{"compound": "Nb2CS MAX phase", "space_group": "#194", "method": "PET-OMat-S (machine-learned potential)", "formation energy [eV/atom]": -0.82}
{"compound": "β-AgI", "space_group": "#186", "method": "PBEsol+D3", "volume [Å³/atom]": 32.3, "experiment": "volume 34.03 Å³/atom (diffraction)"}
{"compound": "zinc-blende CdS", "space_group": "#216", "system": "+1.2% biaxial strain in the (001) plane", "method": "GLLB-SC", "calculated band gap [eV]": 2.27, "experiment": "unstrained CdS (sphalerite, F-43m): band gap 2.42 eV (298 K)"}
{"compound": "rhombohedral GeSi3", "space_group": "#160", "method": "GFN1-xTB (tight binding)", "volume [Å³/atom]": 22.5}